Benchmark for Ba6In5N (R-3c)

Lattice constant a. Calculations give 8.28 Å with DFT (PBE). Experiment gives 8.234 Å (293 K, diffraction).

Volume. Calculations give 36.84 Å³/atom with DFT (PBE), 37.18 Å³/atom with PET-OMat-S (machine-learned potential) and 35.73 Å³/atom with r²SCAN+rVV10. Measurements give 35.98 Å³/atom (293 K, diffraction).

Lattice constant c. Calculations give 44.67 Å with DFT (PBE). In the lab it is 44.12 Å (293 K, diffraction).